Calculated properties

cubic Na₃BiSe₃ in P2₁3, No. 198 (at 2 GPa) was studied in PBE, where its cell length a equals 8.788 Å, its ρ_calc equals 5.039 g cm⁻³, its average nearest-neighbor distance ⟨dNN⟩ equals 2.848 Å, its minimum distance from Se to its nearest neighbors equals 2.758 Å, its maximum distance from Se to its first-shell neighbors equals 2.758 Å and its relative volume variation equals -8.144 %.
In3GaAl2N6 in Cm (+1.2% biaxial strain in the (001) plane) was studied in PBEsol, where its cell length a equals 12.38 Å, its b-axis lattice constant equals 3.357 Å, its length of lattice vector c equals 7.870 Å, its ρ_calc equals 5.802 g cm⁻³, its average nearest-neighbor distance ⟨dNN⟩ equals 1.989 Å and its minimum distance from In to its nearest neighbors equals 2.092 Å.
tetragonal LaCo₂GeSi in I4mm, No. 107 (-0.75% biaxial strain in the (110) plane) was studied in PBE, where its cell length a equals 4.013 Å, its length of lattice vector c equals 10.26 Å, its ρ_calc equals 7.185 g cm⁻³, its average nearest-neighbor distance ⟨dNN⟩ equals 2.469 Å, its minimum distance from Ge to its nearest neighbors equals 2.368 Å and its maximum distance from Ge to its first-shell neighbors equals 2.368 Å.
Within PBEsol, rhombohedral ordered LiTa₀.₅Nb₀.₅O₃ in R3̄, No. 148 (at 4 GPa) is found to have a cell length a of 5.116 Å, a length of lattice vector c of 13.64 Å, a ρ_calc of 6.183 g cm⁻³, an average nearest-neighbor distance ⟨dNN⟩ of 1.957 Å, a minimum distance from Ta to its nearest neighbors of 1.975 Å and a maximum distance from Ta to its first-shell neighbors of 1.975 Å.
trigonal ordered W₀.₅Mo₀.₅Se₁.₅Te₀.₅ in P3m1, No. 156 was studied in PBE+D3(BJ), where its cell length a equals 3.326 Å, its length of lattice vector c equals 12.99 Å, its ρ_calc equals 8.597 g cm⁻³ and its average nearest-neighbor distance ⟨dNN⟩ equals 2.563 Å.
Li3NbAs2Cl2 in Fmm2 (at 3 GPa) was studied in PBEsol, where its cell length a equals 7.504 Å, its b-axis lattice constant equals 10.68 Å, its length of lattice vector c equals 6.697 Å, its ρ_calc equals 4.140 g cm⁻³, its average nearest-neighbor distance ⟨dNN⟩ equals 2.515 Å and its mean distance d_avg of the 7 nearest atoms from the Nb site equals 2.653 Å.
tetragonal WTiO₄ in I4̄m2, No. 119 (-1.5% biaxial strain in the (001) plane) was studied in r2SCAN, where its cell length a equals 3.852 Å, its length of lattice vector c equals 8.691 Å, its ρ_calc equals 7.613 g cm⁻³, its average nearest-neighbor distance ⟨dNN⟩ equals 1.928 Å, its minimum distance from Ti to its nearest neighbors equals 1.929 Å and its maximum distance from Ti to its first-shell neighbors equals 2.120 Å.
trigonal Au₅Ag₆In₃ in P3m1, No. 156 (-2.25% biaxial strain in the (0001) plane) was studied in PBEsol, where its cell length a equals 2.923 Å, its length of lattice vector c equals 33.30 Å, its ρ_calc equals 13.32 g cm⁻³, its average nearest-neighbor distance ⟨dNN⟩ equals 2.878 Å, its minimum distance from Ag to its nearest neighbors equals 2.847 Å and its maximum distance from Ag to its first-shell neighbors equals 2.996 Å.
Within r2SCAN, monoclinic HfZr₅N₆ in C2/m, No. 12 (-0.75% biaxial strain in the (010) plane) is found to have a cell length a of 16.70 Å, a b-axis lattice constant of 3.249 Å, a length of lattice vector c of 5.565 Å, a ρ_calc of 8.385 g cm⁻³, an average nearest-neighbor distance ⟨dNN⟩ of 2.257 Å and a minimum distance from Hf to its nearest neighbors of 2.231 Å.
TaNbO5 in Cmcm (at 2 GPa) was studied in PBE, where its cell length a equals 7.424 Å, its b-axis lattice constant equals 9.514 Å, its length of lattice vector c equals 7.454 Å, its ρ_calc equals 4.465 g cm⁻³, its average nearest-neighbor distance ⟨dNN⟩ equals 1.907 Å and its minimum distance from Ta to its nearest neighbors equals 1.879 Å.
orthorhombic HfTa₂C₃ in Immm, No. 71 (-1.5% biaxial strain in the (001) plane) was studied in LDA, where its cell length a equals 3.104 Å, its b-axis lattice constant equals 4.395 Å, its length of lattice vector c equals 9.543 Å, its ρ_calc equals 14.71 g cm⁻³, its average nearest-neighbor distance ⟨dNN⟩ equals 2.198 Å and its minimum distance from Ta to its nearest neighbors equals 2.198 Å.
Within PBEsol, rhombohedral GeSi₃C₃Sn in R3m, No. 160 is found to have a cell length a of 3.335 Å, a length of lattice vector c of 34.52 Å, a ρ_calc of 4.668 g cm⁻³ and an average nearest-neighbor distance ⟨dNN⟩ of 1.981 Å.
orthorhombic Fe₂S₂O₉ in Fdd2, No. 43 was studied in PBE+U, where its cell length a equals 10.14 Å, its b-axis lattice constant equals 25.37 Å and its length of lattice vector c equals 6.921 Å.
Within r2SCAN+rVV10, 1T-PtS₂ in P3̄m1, No. 164 is found to have a cell length a of 3.555 Å, a length of lattice vector c of 5.127 Å, a ρ_calc of 7.671 g cm⁻³ and an average nearest-neighbor distance ⟨dNN⟩ of 2.390 Å. In experiments on PtS2 (P-3m1), a = 3.55, c = 5.03 Å (CdI2 type (C6)) and the density is 7.66 g/cm³ (298 K).
LaMn5P3 in Cmcm was studied in PBE, where its cell length a equals 3.685 Å, its b-axis lattice constant equals 11.97 Å and its length of lattice vector c equals 11.51 Å.
Within r2SCAN, Mg2SiGeO6 in Cm is found to have a cell length a of 12.61 Å, a b-axis lattice constant of 2.957 Å, a length of lattice vector c of 5.688 Å, a ρ_calc of 3.914 g cm⁻³, an average nearest-neighbor distance ⟨dNN⟩ of 1.748 Å and an angle between the a and c axes of the conventional cell of 101.0 deg.
orthorhombic AgTlSe in Pnma, No. 62 was studied in PBE, where its cell length a equals 8.484 Å, its b-axis lattice constant equals 4.692 Å, its length of lattice vector c equals 7.659 Å, its ρ_calc equals 8.524 g cm⁻³ and its average nearest-neighbor distance ⟨dNN⟩ equals 2.890 Å. In the lab, AgTlSe (Pnma) shows a = 7.476, b = 4.638, c = 8.69 Å (on the paper's own axes) and a density of 8.93 g/cm³ (TiNiSi type, X-ray diffraction).
Within PBE, tetragonal ordered PbHf₀.₅Ti₀.₅O₃ in P4/mmm, No. 123 (at 5 GPa) is found to have a cell length a of 4.044 Å, a length of lattice vector c of 8.003 Å, a ρ_calc of 9.350 g cm⁻³ and an average nearest-neighbor distance ⟨dNN⟩ of 2.142 Å.
Within PBE, rhombohedral CdB₂ZrO₆ in R3̄, No. 148 is found to have a cell length a of 4.946 Å, a length of lattice vector c of 15.95 Å, a ρ_calc of 4.737 g cm⁻³, an average nearest-neighbor distance ⟨dNN⟩ of 1.556 Å, a minimum distance from O to its nearest neighbors of 1.386 Å and a maximum distance from O to its first-shell neighbors of 1.386 Å.
Within PBEsol, HfTaO4 in I-4m2 (at 12 GPa) is found to have a cell length a of 3.999 Å, a length of lattice vector c of 9.040 Å, a ρ_calc of 9.725 g cm⁻³, an average nearest-neighbor distance ⟨dNN⟩ of 2.008 Å and a mean distance d_avg of the 6 nearest atoms from the Hf site of 2.050 Å.
Within PBE, hexagonal ScCo₃P₂ in P6/mmm, No. 191 is found to have a cell length a of 5.011 Å, a length of lattice vector c of 3.428 Å, a ρ_calc of 6.319 g cm⁻³, an average nearest-neighbor distance ⟨dNN⟩ of 2.351 Å, a minimum distance from Sc to its nearest neighbors of 2.893 Å and a maximum distance from Sc to its first-shell neighbors of 3.428 Å.
Within PBEsol, tetragonal Ti₇C₃N₄ in I4mm, No. 107 (+3% biaxial strain in the (001) plane) is found to have a cell length a of 3.089 Å, a length of lattice vector c of 29.37 Å, a ρ_calc of 5.063 g cm⁻³, an average nearest-neighbor distance ⟨dNN⟩ of 2.088 Å, a minimum distance from Ti to its nearest neighbors of 2.071 Å and a maximum distance from Ti to its first-shell neighbors of 2.184 Å.
hexagonal ordered In₀.₅Ga₀.₅Se₀.₅Te₀.₅ in P6̄m2, No. 187 was studied in PBE+D3(BJ), where its cell length a equals 4.051 Å, its length of lattice vector c equals 16.52 Å, its ρ_calc equals 5.533 g cm⁻³ and its average nearest-neighbor distance ⟨dNN⟩ equals 2.649 Å.
Sr2GaTaO6 in Fm-3m was studied in PBEsol, where its cell length a equals 7.887 Å, its ρ_calc equals 7.065 g cm⁻³ and its average nearest-neighbor distance ⟨dNN⟩ equals 2.134 Å.